AgBa2As [Fm-3m] / r2SCAN+rVV10 / volume per atom: 31.6 Å^3/atom
WCuBa2O6 [I4/mmm] / r2SCAN+U / volume per atom: 13.5 Å^3/atom; vs lab value: WCuBa2O6 (I4/m): volume = 13.37 Å³/atom (diffraction)
Mg3Bi2 (magnesium bismuthide) [I-42d] / r²SCAN / volume per atom: 31.4 Å^3/atom
NiAs-type niobium monosulfide / r²SCAN / volume per atom: 15.6 Å^3/atom; vs lab value: volume = 15.42 Å³/atom (diffraction)
OF2 (oxygen difluoride) [Aea2] / r2SCANh / volume per atom: 15.5 Å^3/atom
ordered W0.5Mo0.5S2 [P-3m1] / r2SCAN+rVV10 / volume per atom: 18.1 Å^3/atom
Co10Mn13B6 [Fm-3m] / r²SCAN / volume per atom: 10.6 Å^3/atom
IrO3 [R-3c] / r²SCAN / volume per atom: 10.6 Å^3/atom